Computed values

- Pb3F5I (No. 36), +3.6% shear strain between [010] and [100]: HSE06@PBE computed direct gap E_g,dir 4.299 eV
- Mn3Sn (No. 194), spins ferromagnetic: DFT (PBEsol) a 5.368 Å, lattice parameter c 4.248 Å, density ρ 8.882 g/cm^3, nearest-neighbor distance averaged over all atoms 2.496 Å
- ordered Hf0.5Zr0.5O2 (No. 88): revTPSS (remark: doubtful: it includes the strain energy of another functional's geometry) energy difference ΔE with respect to the R-3m phase -24.96 meV per atom
- TaNbVC2 (R3m): PET-OMAD-S (machine-learned potential) (remark: without LO-TO splitting) highest Γ-point phonon frequency 681 cm^-1
- LaLuIn2O6 (R32): DFT (r2SCAN) (remark: doubtful: it includes the strain energy of another functional's geometry) ΔH_f -2.73 eV per atom
- Hf3SnO8 (P-4m2): DFT (PBE) computed direct gap E_g,dir 2.921 eV
- MgIn3 (No. 221): SCAN (remark: doubtful: it includes the strain energy of another functional's geometry) ΔH_f -0.12 eV per atom
- LaCo7O12 (No. 204): PBE+U magnetic moment 0.10 μB per atom
- zirconium germanate (No. 65), +2% uniaxial strain along [100]: DFT (PBEsol) (remark: doubtful) relative permittivity ε_r (electronic contribution, averaged over directions) 4.970, polarization-averaged long-wavelength refractive index 2.229
- MgSnO2 (No. 107): LAK computed bandgap 2.47 eV
- HfTi2MoO8 (Imm2): DFT (r2SCAN) DOS within ~0.4 eV of E_F 0.190 states/eV per atom, spin polarization ratio near the Fermi energy 95.97 %, maximum local spin moment 1.560 μB
- VSnSe4 (P-3m1), no spin: PBE+D3(BJ) computed bandgap 0.00 eV
- Cd2Ti2P3Cl3 (C2/m), at 4.5 GPa: PBEsol0 computed direct gap E_g,dir 1.902 eV
- ordered Zr0.5Hf0.5WSi2 (No. 25), at 4 GPa: DFT (r2SCAN) V/N 15.9 Å^3/atom
- dinickel silicide (No. 225): DFT (PBEsol) V/N 12.1 Å^3/atom [experimental value: Ni2Si (P63/mmc): volume = 10.22 Å³/atom (diffraction)]
- RuCoNi (I4mm): DFT (PBEsol) V/N 11.4 Å^3/atom
- tetragonal bismuth oxychloride: hybrid DFT (HSE06) computed direct gap E_g,dir 4.107 eV [experimental value: smallest direct gap = 3.5 eV (298 K, optical absorption)]
- MoCoAl2 (No. 123): DFT (PBEsol) V/N 13.2 Å^3/atom
- CuTe2Cl, sheet: LAK CBM depth below vacuum 3.98 eV
- ordered In0.5Ga0.5Te (No. 160): optB88-vdW V/N 34.6 Å^3/atom
- barium selenide (No. 225), on the lattice of PbSe: GW (G0W0 from PBE) computed bandgap 2.53 eV [experimental value: unstrained BaSe (phase not stated): band gap = 3.42 eV (2 K, indirect, X-Γ)]
- Cd5HgS6 (Cm), +1.5% biaxial strain in the (001) plane: PET-OMat-S+D3(BJ) (machine-learned potential) V/N 25.7 Å^3/atom
- DyMnB4 (No. 55): DFT (PBE) a 5.903 Å, unit cell dimension b 11.42 Å, lattice parameter c 3.404 Å
- ZnSn3O4 (No. 99), at 6 GPa: PET-OMAD-S+D3(BJ) (machine-learned potential) V/N 14.0 Å^3/atom
- ScTiTaO6 (No. 102), on the lattice of AlTiTaO6: LAK average electron effective mass 2.02 m0
- Sn3MgO4 (No. 38): DFT (PBE) m_h* (harmonic average over directions) 0.877 m0
- cadmium ferrite (No. 141): DFT (PBE) maximum local spin moment 3.734 μB
- In3AsSb2 (No. 156): DFT (PBE) ΔH_f -0.14 eV per atom
- hexagonal close-packed nickel: MACE-MPA-0 (machine-learned potential) Hill shear modulus 83.71 GPa, Young's modulus (Voigt–Reuss–Hill average) 220.9 GPa, energy relative to fcc 14.81 meV per atom, Poisson's ratio from the Hill-averaged bulk and shear moduli 0.319, longitudinal acoustic velocity (polycrystalline average) 5.937 km/s, shear sound speed (polycrystalline) 3.059 km/s [experimental value: Ni (Fm-3m): shear modulus = 76 GPa (electroformed), Poisson's ratio = 0.312 (polycrystal, 293 K, soft), transverse speed of sound = 3 km/s (isotropic); Ni (fcc, Fm-3m): Young's modulus = 200 GPa; Ni (phase not stated): longitudinal speed of sound = 6.04 km/s (bulk (plate) velocity)]
- ordered Mg1.5Cd0.5NI (No. 35), +2.4% uniaxial strain along [010], other dimensions held: DFT (r2SCAN) computed bandgap 1.26 eV
- ordered EuS0.5Te0.5 (No. 123): DFT (PBE) mean Fermi speed 1.432 10⁵ m/s, maximum local spin moment 6.778 μB
- NbWB2 (Amm2): MACE-MPA-0 (machine-learned potential) V/N 11.0 Å^3/atom